HfNb5CN5 (P3m1, No. 156), under 4 GPa pressure | LDA | mean density of states in a window of roughly ±0.4 eV centred on E_F 0.405 states/eV per atom
Ga2AlInO6 (Cm, No. 8) | r²SCAN | heat of formation -2.29 eV per atom
In2Te2S, sheet | PBE+rVV10L (remark: doubtful: it includes the strain energy of another functional's geometry) | heat of formation -0.22 eV per atom
YSeH (P-6m2, No. 187) | PBE0@PBE | calculated direct gap E_g,dir 3.490 eV
Hg5S2Se2Te (Imm2, No. 44), Imm2-type order, 29% pairs of dissimilar atoms | PET-OMat-S (machine-learned potential) | mean atomic volume 30.4 Å^3/atom
ordered Mg0.5Zn0.5O (P3m1, No. 156), -3% [0001] uniaxial strain, lateral dimensions fixed | GGA-PBE | strain energy per atom 6.148 meV atom⁻¹ | σ_uniaxial (tensile > 0) -4.970 GPa
α-tin | GGA-PBEsol | mean atomic volume 35.5 Å^3/atom; vs experiment: volume 34.19 Å³/atom (diffraction)
Cs2CuAlCl6 (Fm-3m) | HSE03 | calculated VBM–CBM gap 2.27 eV
Mg3ZnO4 (Pm-3m) | GGA-PBEsol | heat of formation -2.42 eV per atom
B6N5P (Cm, No. 8) | r²SCAN+D3(BJ)-ATM | mean atomic volume 6.8 Å^3/atom
wurtzite CdSe (P63mc) | GGA-PBE | electron effective mass 0.06 m₀; vs experiment: electron mass 0.13 m_e (wurtzite, 300 K)
BaSrZr2O6 (Amm2) | LDA | mean atomic volume 14.1 Å^3/atom
Ta2NbCo9 (P4/mmm, No. 123), [110] axis strained uniaxially by +0.75% | GGA-PBE | a-axis length 3.651 Å | unit-cell edge length c 10.88 Å | ρ 11.28 g/cm^3 | mean nearest-neighbour distance 2.570 Å | shortest Nb–X distance (X in the first shell) 2.569 Å | maximum distance from Nb to its first-shell neighbors 2.592 Å
Rh11PdNi2B6 (Cm, No. 8) | GGA-PBE | heat of formation -0.24 eV per atom
FeNi2O3 (P-3m1, No. 164), +0.8% isotropic strain within the (10-10) plane | GGA-PBEsol (remark: not the ground state) | mean density of states in a window of roughly ±0.2 eV centred on E_F 0.987 states/eV per atom | spin polarisation near the Fermi level -36.16 % | largest local magnetic moment (spin contribution) 3.501 μ_B | strain energy per atom 0.575 meV atom⁻¹ | mean in-plane stress (negative in compression) 1.264 GPa
Ti3PtSi4 (Pm, No. 6) | GGA-PBE | mean atomic volume 14.9 Å^3/atom
MnFeCo3Pd3 (Pmmm, No. 47), shear strain of +1.5% between the [100] and [001] directions | LDA | mean nearest-neighbour distance 2.504 Å | shortest Pd–X distance (X in the first shell) 2.503 Å | maximum distance from Pd to its first-shell neighbors 2.659 Å
Sr2ZrTiO6 (P4mm, No. 99) | LDA (remark: doubtful) | electron effective mass 0.69 m₀
Sr2TiN2Br2 (I4/mmm, No. 139), under 5 GPa pressure | GGA-PBE | calculated direct gap E_g,dir 0.434 eV
InGaNSb (R3m, No. 160) | GGA-PBEsol | ρ 6.201 g/cm^3 | mean nearest-neighbour distance 2.182 Å | a-axis length 3.879 Å | unit-cell edge length c 19.75 Å | average nearest-neighbor distance at the 4-coordinate N site 2.211 Å
ZrTe5 (Cmcm), +3% uniaxial strain along [100] | PBE+D3(BJ) | mean atomic volume 32.7 Å^3/atom
wurtzite gallium antimonide (P6_3mc, No. 186) | PBE+D3 | bulk modulus 49 GPa; vs experiment: GaSb (zincblende, F-43m): bulk modulus 56.3 GPa
B2 silver chloride | GGA-PBE | ρ 5.909 g/cm^3 | mean nearest-neighbour distance 2.969 Å | a-axis length 3.428 Å | minimum distance from Ag to any other atom 2.969 Å; vs experiment: AgCl (Fm-3m): density 5.56 g/cm³ (single crystal, 293 K)
TiSe (P63/mmc), on the lattice of TiTe | GGA-PBE | mean density of states in a window of roughly ±0.2 eV centred on E_F 0.970 states/eV per atom | mean carrier speed at the Fermi energy 1.931 10⁵ m/s